Computed values

Within r2SCAN+rVV10, the La<sub>2</sub>MgAl<sub>3</sub> (11-20) surface (R-3m) is found to have a specific surface energy of 1.3 J m-2.

ScNiIn (Pmma) was studied in r2SCAN, where its modulus of elasticity in shear equals 39 GPa and its Young's modulus (Y) equals 104 GPa.

PrTeI (Pmmn) was studied in HSE06 (remark: 4f levels left out), where its calculated electronic band gap equals 2.4 eV.

monoclinic LaTaO4 (P21/c) was studied in r2SCAN, where its ε<sub>∞</sub> (r2SCAN) equals 4.70. As measured, LaTaO4 (P21/c) has an electronic permittivity of 4.63 (monoclinic P21/c, ceramic, 300 K, infrared reflectivity fit).

Within r2SCAN, ordered W<sub>0.8125</sub>Mo<sub>0.1875</sub> (Amm2) is found to have a bulk elastic modulus of 312 GPa.

Within r2SCAN+rVV10, an O interstitial (O<sub>i</sub>) in BaZnBiAs (I4/mmm) is found to have a single-atom oxygen binding energy in the host of 1.99 eV, a change in cell volume induced by one extra oxygen atom of 10.8 Å3 and a Δμ<sub>tot</sub> of the cell upon incorporation of a single O atom of 0.00 μB.

Within r2SCAN, the (221) surface of TbNi4Si (Cmmm) (no spin) is found to have a specific surface energy of 2.1 J m-2.

TaVO<sub>5</sub> (Pnma) was studied in a search for surface states (r2SCAN), where its calculated extent of unoccupied surface states into the band gap equals 0.00 eV, its calculated extent of occupied surface states into the band gap equals 0.26 eV and its calculated total extent of surface states into the band gap equals 0.26 eV.

Within r2SCAN+U with 3 eV on V, Magnéli phase tetravanadium heptoxide (u: V 3) is found to have an oxygen evolution overpotential η of 1.28 V, a free energy change from *OH to *O of 0.67 eV and an OH adsorption free energy of 0.77 eV.

Within HSE06, as a correction to r2SCAN+rVV10, the ordered MgTe<sub>0.75</sub>S<sub>0.25</sub> (010) surface (Pmm2) (remark: from the mean of two faces 0.5 eV apart) is found to have an IP (HSE06) of 6.12 eV and a hybrid-functional (HSE06) electron affinity at the most stable facet of 3.43 eV.

HoCoSi<sub>2</sub> (Cmcm) was studied in r2SCAN (remark: 4f moments left out), where its net spin moment equals 0.0 μB/atom.

Mg<sub>5</sub>ZnO<sub>6</sub> (C2/m) was studied in HSE06, where its calculated smallest direct band-gap energy E<sub>g</sub>,dir equals 5.90 eV, its mass density equals 4.18 g/cm^3 and its E<sub>hull</sub> (compound itself excluded from the hull) equals 19 meV atom⁻¹.